Pt2NiPdSe8 (space group P-1, No. 2) was studied in rVV10, where its lowest optical phonon at the zone centre (negative if imaginary) equals 78.26 cm⁻¹.
Sn6GePb5 (space group P3m1, No. 156) was studied in optB88-vdW (remark: doubtful: it includes the strain energy of another functional's geometry), where its energy of formation equals 0.2 eV/atom.
ScAuAl (space group P-62c) (+0.8% biaxial strain in the (10-10) plane) was studied in hybrid DFT (HSE06), where its theoretical band gap equals 0.0 eV.
KCoF3 (space group P4/mmm, No. 123) was studied in DFT (PBEsol) (remark: doubtful: it relaxed to a cell whose proportions differ from the given one's by over 8%), where its volume equals 13 Å³/atom. Experimentally, KCoF3 (Pm-3m) has a volume of 13.49 Å³/atom (diffraction).